crystal & symmetry & system & theory & remark & average volume per atom [Å3/atom] & lab value \\
\hline
1T-TiS$_{2}$ & - & -2% strain applied along the [11$\bar{2}$0] axis & GFN1-xTB (tight binding) & doubtful: it relaxed to a cell whose proportions differ from the given one's by over 8% & 17.2 & unstrained TiS2 (P-3m1): volume = 18.96 Å³/atom (diffraction) \\
Mg-In-Zn compound Mg$_{5}$InZn & No. 123 & - & optB86b-vdW & - & 22.2 & - \\